Calculated properties

In the lab, unstrained Ag2CO3 (P21/m) shows a volume of 12.57 Å³/atom (diffraction). With GGA-PBEsol, we obtain for Ag2CO3 (silver(I) carbonate) (P21/m) (uniaxial strain ∥ [100]: -0.75%) a cell volume per atom of 12.3 Å^3/atom.
With GGA-PBEsol, we obtain for CaPdSnGe (R3m) a cell volume per atom of 22.9 Å^3/atom.
Calculations on Cr2ZrS4 (C2/m) (ferromagnetic (100) planes stacked antiferromagnetically) with r2SCAN meta-GGA yield a cell volume per atom of 18.5 Å^3/atom.
With EAM (force field), we obtain for CoPd (Pm-3m) a cell volume per atom of 13.1 Å^3/atom.
Calculations on RbSc5Te4Se4 (Cm) (+2.4% equibiaxial strain in (001)) with r2SCAN meta-GGA yield a cell volume per atom of 30.0 Å^3/atom.
With HSE06 hybrid DFT, we obtain for Ti3VC2P2 (P-3m1) a cell volume per atom of 11.9 Å^3/atom.
With rVV10, we obtain for Pd2Se3 (R-3m) a cell volume per atom of 20.3 Å^3/atom.
With r2SCAN meta-GGA, we obtain for perovskite KYbF3 a cell volume per atom of 16.2 Å^3/atom.